Computed values

According to DFT (LDA), NiPdSeTe in P3m1 has a density of electronic states g(E) within roughly 0.2 eV on either side of the Fermi level of 0.597 states/eV per atom and an average v_F of 4.309 10⁵ m/s.
According to DFT-PBEsol, a neutral C antisite on the Si site (C_Si) (site 7 of 7) in CSi7 in P1 (-0.75% biaxial strain in the (001) plane of the ordered structure, 32-atom supercell) has a mean outward NN displacement Δr around the defect of -0.319 Å and a maximum host-atom displacement Δr_max of 0.356 Å.
According to PBE+D3(BJ), a neutral Ga antisite on the Te site (Ga_Te) (next to 3 Ga) in Ga3InTe2Se2 in P3m1 (32-atom supercell) (remark: doubtful: the moment doesn't fit the electron count, so bands are partly filled on this k-mesh) has a net spin magnetisation per cell of 0.708 μB and a largest local magnetic moment (spin contribution) of 0.083 μB.
According to DFT (r2SCAN), Sn2TiHfO8 in Imm2 has a directional harmonic mean hole mass ⟨1/m_h*⟩⁻¹ of 1.708 m_e and a mixing enthalpy with respect to Immm HfTi3O8 and Immm HfSn3O8 of 24.66 meV atom⁻¹.
Experiment gives bulk Ga2O3 (β, C2/m) a smallest direct gap of 4.9 eV (ARPES). At the DFT-PBE level, the (100) surface of beta-Ga2O3 (11.8 Å thin film) shows a theoretical minimum vertical band gap of 2.474 eV.
At the DFT-PBEsol level, PtSeS in P21/c shows an E_form of -0.29 eV/atom.
According to PET-OMAD-S (machine-learned potential), Al5Cd in P2/m has a Hill shear modulus of 25.47 GPa and a Young's modulus E in the Hill approximation of 68.62 GPa.
According to RPBE, the (100) surface of Al3P2As in Pmn21 (3.9 Å thin film) has a conduction band minimum below the vacuum level of 3.64 eV.
At the rev-vdW-DF2 level, a 2D form of SnSi2C3 in Imm2 (number of layers: 2) (remark: doubtful) shows a work function φ of 5.18 eV.
Experiment gives the (110) surface of ZnS (F-43m) an electron affinity of 3.8 eV ((110) face, photoemission ionisation energy minus band gap). At the PBE0@PBE level, the (110) surface of zinc-blende ZnS in F-43m (3.8 Å film) shows a conduction band minimum below the vacuum level of 2.55 eV.
At the DFT-PBE level, the (11-20) surface of MgZrN2 in R-3m (8.0 Å film) shows a surface energy σ of 2.50 J/m^2.
According to DFT-PBEsol, a neutral Ru antisite on the Al site (Ru_Al) in AlRu in R-3m (32-atom simulation cell, +1% equibiaxial strain parallel to (111)) has a mean outward NN displacement Δr around the defect of -0.006 Å and a maximum host-atom displacement Δr_max of 0.021 Å.
According to DFT-PBE, the (010) surface of Si2GeN4 in P21/m (4.5 Å thin film) has a mean NN distance of 1.716 Å, a geometric slab thickness excluding atomic radii of 3.678 Å and a min. internuclear distance of 1.626 Å.
According to DFT-PBE, the neutral Mo vacancy (V_Mo) in MoSiC2 in P63mc (32-atom supercell) (remark: doubtful: the average over energy may be far from the value at the Fermi level itself, and can even change the other way) has a density of electronic states g(E) within roughly 0.4 eV on either side of the Fermi level of 0.379 states/eV per atom.
At the DFT-PBEsol level, the (111) surface of Pd in Fm-3m (8.9 Å thin film) shows a density of electronic states g(E) within roughly 0.2 eV on either side of the Fermi level of 2.223 states/eV per atom.
At the DFT-PBE level, GeSiN2O in Cm shows an atomic volume of 13.1 Å³ per atom.
At the DFT-PBEsol level, the (100) surface of HfGeO4 in I-4m2 (5.7 Å film) shows a VBM depth below vacuum of 6.43 eV.
At the MACE-MPA-0 (machine-learned potential) level, TiGeO4 in P63mc (remark: doubtful: the cell and its end members may not have kept one structure) shows a mixing enthalpy with respect to P63/mmc TiO2 and P63/mmc GeO2 of -42.38 meV atom⁻¹.
According to PBE0@PBE, the (010) surface of β-NaFeO2-type InLiSe2 (12.8 Å thin film) has a VBM depth below vacuum of 7.07 eV.
According to DFT-PBEsol, PbSnSi3Ge5 in Cm has a density of electronic states g(E) within roughly 0.4 eV on either side of the Fermi level of 0.079 states/eV per atom and a mixing enthalpy with respect to Imm2 Sn2Si3Ge5 and Imm2 Pb2Si3Ge5 of 1.200 meV atom⁻¹.
At the DFT-PBEsol level, the (001) surface of C54 TiSi2 in Fddd (8.5 Å thin film) shows a density of electronic states g(E) within roughly 0.2 eV on either side of the Fermi level of 0.777 states/eV per atom.
At the r2SCAN+rVV10 level, H substituting for N (next to 2 Nb and 4 Ti) in Ti2NbVN4 in Pmmm (25% H) shows a density of electronic states g(E) within roughly 0.4 eV on either side of the Fermi level of 0.528 states/eV per atom.
At the DFT-PBE level, the neutral Si vacancy (V_Si) in WSiC2 in R3m (28-atom cell, μ_i = μ_i(pure element)) (remark: doubtful: it includes the strain energy of another functional's geometry) shows an E_form of 3.59 eV.
According to DFT (LDA), a (100) film of MnO2 (about 9 Å thick, with Se for the outermost O) has a theoretical energy gap of 0.00 eV.
At the DFT-PBEsol level, Zn6Se3Te2S in P1 shows an E_form of -0.44 eV/atom.
According to DFT-PBE, the (11-20) surface of Sn2CuAu in P-3m1 (8.5 Å thin film) has a density of electronic states g(E) within roughly 0.2 eV on either side of the Fermi level of 0.457 states/eV per atom.
At the DFT-PBEsol level, the (001) surface of rock-salt HfN in Fm-3m (11.2 Å thin film) shows a density of electronic states g(E) within roughly 0.2 eV on either side of the Fermi level of 0.304 states/eV per atom.
According to DFT-PBEsol, the (10-10) surface of NiAs-type ZrTe in P63/mmc (9.6 Å film) has a mean NN distance of 2.800 Å, a geometric slab thickness excluding atomic radii of 8.604 Å and a min. internuclear distance of 2.720 Å.
At the HSE06@PBE level, HgSb2O6 in P-31m shows a theoretical largest spacing between adjacent energy levels near the Fermi level of 1.954 eV and a theoretical energy of the lowest unoccupied state relative to the highest occupied state of 1.954 eV.
According to DFT-PBE, a (11-20) slab of TaN (~9 Å thick, outermost Ta replaced by W) has a work function φ of 4.75 eV.
At the DFT-PBEsol level, MoB4 in Immm shows a bulk elastic modulus of 292 GPa.
At the WC level, TiSi2O6 in C2 shows an E_form of -2.84 eV/atom.